According to PBE, Sr2MnCoO6 (Fm-3m) (-0.8% uniaxial strain along [110]) has a volume per atom of 11.3 Å3/atom.
At the r2SCAN level, InGaAsSb (#6) shows a volume per atom of 28.8 Å3/atom.
According to PET-MAD-S 1.6 (machine-learned potential), Ti2WMoC4 (C2/m) has a volume per atom of 10.2 Å3/atom.
At the PET-OMat-S (machine-learned potential) level, Fe3Ni2 (#123) shows a volume per atom of 11.3 Å3/atom.
At the PBEsol level, YSc2InN4 (#10) (biaxially strained by +3.6% in the (001) plane) shows a volume per atom of 13.0 Å3/atom.
According to PBE, Sc2PbS4 (Pnma) (+3% uniaxial strain along [001]) has a volume per atom of 22.1 Å3/atom. In the lab, unstrained Sc2PbS4 (Pnma) shows a volume of 21.40 Å³/atom (diffraction).
At the PBE level, ScFe5 (#191) shows a volume per atom of 13.3 Å3/atom.
At the PBE level, B2PN (P-4m2) (at 2 GPa) shows a volume per atom of 8.7 Å3/atom.
At the EAM (force field) level, Fe2PtNi (Pmmm) (+0.8% biaxial strain in the (010) plane) shows a volume per atom of 11.8 Å3/atom.
According to LDA, MgHgZnTe3 (#156) (biaxially strained by -3% in the (0001) plane) has a volume per atom of 29.5 Å3/atom.
According to SevenNet-0 (machine-learned potential), ordered Ta0.25Nb0.75O2 (#47) (biaxially strained by +2% in the (010) plane) has a volume per atom of 12.5 Å3/atom.
According to PBEsol, TaSbO5 (#107) (pressurized to 10 GPa) has a volume per atom of 17.0 Å3/atom.
According to rigid-ion Morse (force field), MgZn5O6 (#156) has a volume per atom of 11.7 Å3/atom.
According to vdW-DF-cx, ZrMn4Al8 (I4/mmm) has a volume per atom of 14.1 Å3/atom.
At the r2SCAN level, Pb5S2Se2Te (I-4m2) (at 1 GPa) shows a volume per atom of 32.5 Å3/atom.
At the PBEsol level, Ti2TaMo3 (#65) (biaxially strained by +1% in the (001) plane) shows a volume per atom of 15.9 Å3/atom.